Calculated properties

Q: What does HSE06 give for MgCd2CuO4 [R3m] (remark: doubtful)?
A: The calculated bandgap is 0.8 eV.

Q: What does revPBE0 give for BaZnO2 [R-3m] (at 2 GPa)?
A: The calculated bandgap is 4.7 eV.

Task: estimate the PBEsol+SOC result for GeSiCSn [P3m1].
Answer: calculated bandgap 0.0 eV

Q: What does MS0 give for Rh3Ga [Pm-3m]?
A: The calculated bandgap is 0.0 eV.

Task: estimate the DSH result for 3R-WS2 (+3.6% uniaxial strain along [11-20]).
Answer: calculated bandgap 1.5 eV
As measured, unstrained WS2 (3R, R3m) has an optical gap of 2.07 eV.

Task: estimate the HISS result for BaPdZn2 [R3m].
Answer: calculated bandgap 0.0 eV

Q: What does HSE06 give for Si3Ge2Sn [I-4m2] (-3.6% uniaxial strain along [001])?
A: The calculated bandgap is 0.6 eV.

Q: What does HSE06 give for NaLaSnO4 [P4/nmm]?
A: The calculated bandgap is 3.8 eV.

Task: estimate the HSE06 result for HfWZn4 [F-43m].
Answer: calculated bandgap 0.0 eV

Q: What does HSE03+SOC give for KLu2NbO6 [R3]?
A: The calculated bandgap is 5.0 eV.

Q: What does optB88-vdW give for CaCu4P2 [R-3m] (on the lattice of CaCu4As2)?
A: The calculated bandgap is 0.0 eV.

Q: What does CAM-B3LYP give for Sc3In3Al2N8 [P2/m] (-3% uniaxial strain along [010], other dimensions held)?
A: The calculated bandgap is 6.1 eV.

Task: estimate the HSE06 result for VTa [Cmmm].
Answer: calculated bandgap 0.0 eV

Q: What does HISS+SOC give for Hf2ZnGa5 [Cmmm]?
A: The calculated bandgap is 0.0 eV.

Task: estimate the N12 result for Be2Hg2Se3Te [R3m].
Answer: calculated bandgap 0.0 eV

Q: What does PBEsol give for Zn4InGaO7 [P6_3/mmc] (-3.6% biaxial strain in the (11-20) plane)?
A: The calculated bandgap is 1.0 eV.
As measured, Zn4InGaO7 (amorphous) has an optical gap of 2.85 eV (298 K, nominal target composition, film Zn content differs, Tauc plot).

Q: What does N12 give for La3FeGe [P4mm]?
A: The calculated bandgap is 0.0 eV.

Q: What does AK13 give for scheelite-type YAsO4 [I4_1/a]?
A: The calculated bandgap is 5.2 eV.

Task: estimate the r²SCAN+SOC result for HfPt8 [I4/mmm].
Answer: calculated bandgap 0.0 eV

Task: estimate the B3PW91 result for Ga2AlPAs2 [I-4m2].
Answer: calculated bandgap 2.5 eV

Task: estimate the AM05 result for AlBP2 [P3m1].
Answer: calculated bandgap 0.5 eV

Task: estimate the HSE06+D3(BJ) result for GeTe2 [P2_1/c] (at 1.5 GPa).
Answer: calculated bandgap 0.0 eV
In the lab, GeTe2 (phase not stated) shows an optical gap of 0.81 eV (film, annealed at 160 °C, partly crystallised, Tauc plot).

Task: estimate the r²SCAN+D4 result for AuC4N3 [Ima2].
Answer: calculated bandgap 3.0 eV

Q: What does HSE06 give for GaAsO4 [I-4] (on the lattice of AlAsO4)?
A: The calculated bandgap is 5.7 eV.

Task: estimate the HSE06 result for ZnTe [P6_422] (+2.4% biaxial strain in the (11-20) plane).
Answer: calculated bandgap 1.2 eV
Experimentally, unstrained ZnTe (F-43m) has a band gap of 2.26 eV (298 K).

Task: estimate the rSCAN result for GaAlNAs [P222_1] (+1% biaxial strain in the (010) plane).
Answer: calculated bandgap 0.0 eV

Task: estimate the HSE12+SOC result for Cs2ZrCl6 [P-3m1] (+1.5% uniaxial strain along [1-100]).
Answer: calculated bandgap 5.5 eV
Experimentally, Cs2ZrCl6 (Fm-3m) has an optical gap of 4.77 eV (nanostructure, UV-visible absorption onset).

Q: What does N12-SX give for TlInSeCl6 [I-4] (on the lattice of TlInSeBr6)?
A: The calculated bandgap is 3.5 eV.

Task: estimate the HSE06 result for ordered InP0.875As0.125 [R3m].
Answer: calculated bandgap 1.1 eV

Task: estimate the r²SCAN+SOC result for LaScSe2 [R3m] (on the lattice of YScSe2).
Answer: calculated bandgap 0.0 eV

Q: What does HSE06 give for KBaSrLa3Ca6 [I4mm]?
A: The calculated bandgap is 0.0 eV.

Task: estimate the HSE06 result for ordered Sr0.5Ca0.5O [I4_1/amd] (+3% uniaxial strain along [110], other dimensions held).
Answer: calculated bandgap 4.9 eV